Simulation summary

Crystal & Space group & Case & Theory & Remark & Result & experiment \\
\hline
Ca24Ru5VO36 & P-3 & - & hybrid DFT (HSE06) & - & ΔHf -2.57 eV/atom & - \\
tetragonal CaPtGa5 & P4/mmm, No. 123 & - & DFT (r2SCAN) & - & volume per atom 18.5 Å³ per atom & - \\
tetragonal ordered CdGe0.5Si0.5As2 & I-4, No. 82 & - & r²SCAN+rVV10 & - & ΔHf -0.16 eV/atom & - \\
Sc7Co2Te2 & Imm2 & - & DFT (r2SCAN) & - & total magnetic moment per atom 0.00 μB per atom & - \\
Ag2HgSnSeS3 & Cm & - & r²SCAN+rVV10 & - & bulk modulus B 51 GPa & - \\
Ba17PbCr12S36 & C2 & (111) surface & DFT (r2SCAN) & may be polar & surface formation energy 0.68 J m⁻² & - \\
rhombohedral Ba2SrTeO6 & R-3, No. 148 & - & hybrid DFT (HSE06) & - & ΔHf -2.37 eV/atom & - \\
orthorhombic Ti3VN2 & Cmcm, No. 63 & - & DFT (r2SCAN) & - & total magnetic moment per atom 0.00 μB per atom & - \\
orthorhombic RbGd2Se6 & Immm, No. 71 & - & DFT (r2SCAN) & - & calculated band gap 0.00 eV & - \\
Fe6Ge2B & P-62m & - & DFT (r2SCAN) & - & total magnetic moment per atom 1.53 μB per atom & - \\
orthorhombic Ca4Al2N & Cmmm, No. 65 & - & DFT (r2SCAN) & - & crystallographic density Dx 2.27 g/cm³; formation energy ΔEcp relative to the most competing phases -6 meV atom⁻¹; E_coh 3.48 eV/atom; total DOS at the Fermi energy 0.29 per eV per atom & - \\
HfTi2Al5 & I4/mmm & (001) surface & DFT (r2SCAN) & - & surface formation energy 1.92 J m⁻² & - \\
monoclinic TbAs3Se6 & P21/m, No. 11 & - & r²SCAN+rVV10 & - & volume per atom 24.9 Å³ per atom & - \\
monoclinic Ba2Zr3S8 & C2/m, No. 12 & (001)-oriented surface & r²SCAN+rVV10 & - & surface formation energy 0.53 J m⁻² & - \\
monoclinic ordered Ta0.75Nb0.25VO5 & Pm, No. 6 & - & G0W0 with spin-orbit coupling & - & calculated band gap 3.83 eV & - \\
tetragonal ThMgPb & I4/mmm, No. 139 & (112)-oriented surface & DFT (r2SCAN) & - & NH3 adsorption energy ΔE_ads in the molecular state from r2SCAN -1.03 eV & - \\
tetragonal ordered CdTe0.2S0.8 & I-4m2, No. 119 & (100)-oriented surface & DD-RSH-CAM, as a correction to r²SCAN & - & depth of the DD-RSH-CAM conduction band minimum below the vacuum level 4.41 eV; DD-RSH-CAM ionization energy (IE) of the lowest-energy facet 6.10 eV & - \\
rhombohedral CdAlBiTe & R3m, No. 160 & - & hybrid DFT (HSE06) & - & calculated smallest direct gap 0.65 eV; calculated band gap with SOC 0.09 eV & - \\
monoclinic Ti6N5 & C2/m, No. 12 & - & DFT (r2SCAN) & - & Wulff shape elongation 1.03; equilibrium crystal shape (ECS) flatness 1; area fraction of the dominant facet family in the Wulff shape 67 %; Wulff-shape surface energy Σγ_hkl A_hkl/ΣA_hkl 1.65 J m⁻²; 5 nm particle formation energy -1.695 eV/atom; Wulff shape sphericity Ψ 0.81 & - \\
orthorhombic Sr2NiRh & Amm2, No. 38 & - & DFT (r2SCAN) & - & volume per atom 26.5 Å³ per atom & - \\
chalcopyrite MgGeSb2 & - & substitutional vanadium on the Ge site & r²SCAN+rVV10, against HSE06's band edges & - & acceptor ionization energy ΔEA from the valence band edge 0.25 eV; deepest defect level measured from the nearest band edge 0.25 eV & - \\
monoclinic La2SbH3 & C2/m, No. 12 & - & HSEsol & - & total magnetic moment per atom 0.00 μB per atom & - \\
Cu2ZnSiSe4 & Pmn21 & - & HSEsol & - & calculated smallest direct gap 1.71 eV; crystallographic density Dx 5.36 g/cm³; formation energy ΔEcp relative to the most competing phases -15 meV atom⁻¹ & smallest direct gap 2.35 eV (wurtz-stannite, 300 K), density 5.25 g/cm³ (orthorhombic wurtz-stannite, calculated from X-ray cell) \\
triclinic SrGeO3 (strontium germanate) & P-1, No. 2 & - & DFT (r2SCAN) & - & volume per atom 15.1 Å³ per atom & SrGeO3 (C2/c): volume 15.91 Å³/atom (293 K, diffraction) \\
orthorhombic Tl23AgMg4Cl32 & Cmmm, No. 65 & - & HSEsol & - & calculated band gap with SOC 2.94 eV; crystallographic density Dx 5.15 g/cm³; formation energy ΔEcp relative to the most competing phases 21 meV atom⁻¹ & - \\
orthorhombic Lu4TiN5 & Immm, No. 71 & - & DFT (r2SCAN) & 100% if the elements aren't told apart & area fraction of the dominant facet family in the Wulff shape 68 % & - \\
ErNi2Al3 & P6/mmm & - & BEEF-vdW & - & volume per atom 15.9 Å³ per atom & - \\
trigonal La10MgTi7O30 & P3, No. 143 & - & hybrid DFT (HSE06) & - & calculated band gap 3.73 eV & - \\
monoclinic Sc2Ti2O7 & C2/m, No. 12 & - & the study of doping limits (r²SCAN, against HSE06's band edges) & - & E_CBM − E_pin for n-type doping 0.30 eV; p-type pinning energy relative to the VBM 2.16 eV & - \\
chalcopyrite CuGaS2 & I-42d & neutral Cu vacancy & DFT (r2SCAN) & - & ΔM_tot per vacancy 0.00 μB & - \\
Fe3Si2O8 & P21/c & - & r²SCAN+U & - & crystallographic density Dx 4.08 g/cm³; formation energy ΔEcp relative to the most competing phases 44 meV atom⁻¹ & density 4.09 g/cm³ (laihunite) \\
triclinic SrSiO3 (strontium metasilicate) & P-1, No. 2 & (001)-oriented surface & band alignment in G0W0 (on r²SCAN's bands) & - & E_vac − E_VBM (G0W0, lowest-energy surface) 7.88 eV; electron affinity from one-shot GW 0.26 eV & - \\